At the an estimate of Ce³⁺'s light (PBEsol ΔSCF and a learned potential's force constants, scaled to measurement) level, BaLaGa3O7 (barium lanthanum gallium oxide) (Cmm2) shows an estimated Ce³⁺ 5d–4f photoluminescence (PL) energy of 3.36 eV.
At the r2SCAN meta-GGA level, a dilute Cd dopant in Zr4CN3 (R-3m) shows an enthalpy of solution of Cd of 2.29 eV, a Cd solution enthalpy at saturation of 2.29 eV and a change in crystal volume on incorporating a single cadmium impurity of 2.4 Å³.
According to r2SCAN meta-GGA, a V_Zn^{0} center in ZnZrN2 (zinc zirconium nitride) (Pna2_1) (Zn-rich conditions) has a ΔE_f of 5.12 eV.
According to r2SCAN+rVV10, the (230) surface of Cu2HgSiS4 (Pmn21) (remark: perhaps lowered by a distortion) has an E_surf of 0.48 J/m².
At the r2SCAN+U+rVV10 level, rock-salt MnO (Fm-3m) shows a heat of formation of -1.98 eV atom⁻¹. In the lab, MnO (Fm-3m) shows a formation enthalpy of -385 kJ/mol (cubic, 298 K).
According to r2SCAN meta-GGA, Ni7Pt3 intermetallic (Pmm2) has a shear modulus G of 88 GPa and a Young's modulus E of 234 GPa.
At the r2SCAN meta-GGA level, Ti32Ga7N24S (P-6m2) (spin-restricted) shows a density ρ of 5.58 g/cc, a cohesive energy of 6.14 eV atom⁻¹ and a DOS at E_F of 0.289 per eV per atom.
According to DFT-LDA, Ti3SnO (Cmcm) has a bulk modulus K of 158 GPa.
According to r2SCAN meta-GGA, the (0 1 0) face of Rh2CuZn3 intermetallic (Cmmm) (remark: on (010), next to Rh) has a r2SCAN CH4* dissociation barrier of 0.90 eV, a dissociative adsorption barrier of gas-phase CH4 (r2SCAN) of 0.823 eV, an energy of dissociatively adsorbed CH4 with adjacent fragments, using the r²SCAN functional of 0.35 eV and a transition-state (TS) energy for CH4 splitting at the r2SCAN level of 0.82 eV.
According to r2SCAN meta-GGA, La16CuSi11 (lanthanum copper silicide) (P-4) (remark: the magnetic order is undecided) has a magnetic moment per atom of 0.06 μB/atom.
According to HSE06 hybrid DFT, zircon-type calcium chromate(VI) (remark: without LO-TO splitting) has a highest-frequency Γ mode without LO–TO splitting of 970 1/cm.
According to r2SCAN meta-GGA, TiNiCu intermetallic (P4/nmm) has a bulk modulus K of 172 GPa.
At the r2SCAN meta-GGA level, Mg6GaGe2 (magnesium gallium germanide) (P-62m) shows a cell volume per atom of 19.9 Å3/atom.
According to r2SCAN meta-GGA, Cs2SiB4O9 (C2) has a density ρ of 3.51 g/cc, an E_compound − E_competing phases of -10 meV/atom and a cohesive energy of 6.19 eV atom⁻¹.
According to r2SCAN meta-GGA, the (1 1 2) face of La2Zn7Al intermetallic (P-4m2) has a NH3 adsorption energy ΔE_ads in the molecular state from r2SCAN of -0.88 eV.
At the r2SCAN meta-GGA level, TiVIr2 (Cmcm) shows a shear modulus G of 115 GPa and a Young's modulus E of 300 GPa.
According to r2SCAN meta-GGA, TaV2C (tantalum vanadium carbide) (P6_3/mmc) has a heat of formation of -0.32 eV atom⁻¹.
At the r2SCAN meta-GGA level, LaMg4Sn2 (P42/mnm) shows a density ρ of 4.43 g/cc, an E_compound − E_competing phases of 19 meV/atom, a cohesive energy of 2.88 eV atom⁻¹ and a DOS at E_F of 0.31 per eV per atom.
At the r2SCAN meta-GGA level, hexagonal perovskite Ta4Ba5O15 shows an elongation of the crystal's equilibrium form of 1, a Wulff shape flatness of 1.34, a weighted surface energy γ̄ (Wulff shape) of 0.92 J/m², a formation energy at a particle size of 5 nm of -3.209 eV atom⁻¹ and an equilibrium morphology sphericity of 0.93.
According to r2SCAN meta-GGA, the (0 1 0) face of Lu2Ni2Hg intermetallic (Cmmm) has an E_ads of OH (r2SCAN) of -1.97 eV, a meta-GGA (r2SCAN) adsorption energy for *Cl of -2.65 eV and an atomic chlorine adsorption energy minus OH adsorption energy from the r²SCAN meta-GGA of -0.679 eV.
According to HSE06 hybrid DFT, GaTeBr (Pnnm) has a calculated energy band gap of 2.92 eV.
At the DFT (PBEsol) level, the (2 1 0) face of V5Si4 (vanadium silicide) (P4_12_12) shows an E_surf of 2.20 J/m².
According to DD-r2SCANH with spin-orbit coupling, BaSn3S4 (barium tin sulfide) (Cm) has a difference between the lowest direct and fundamental band gaps (E_dir − E_g) in DD-r2SCANH of 0.03 eV.
According to r2SCAN meta-GGA, VMnGa8 (Pm-3m) has a cell volume per atom of 18.0 Å3/atom.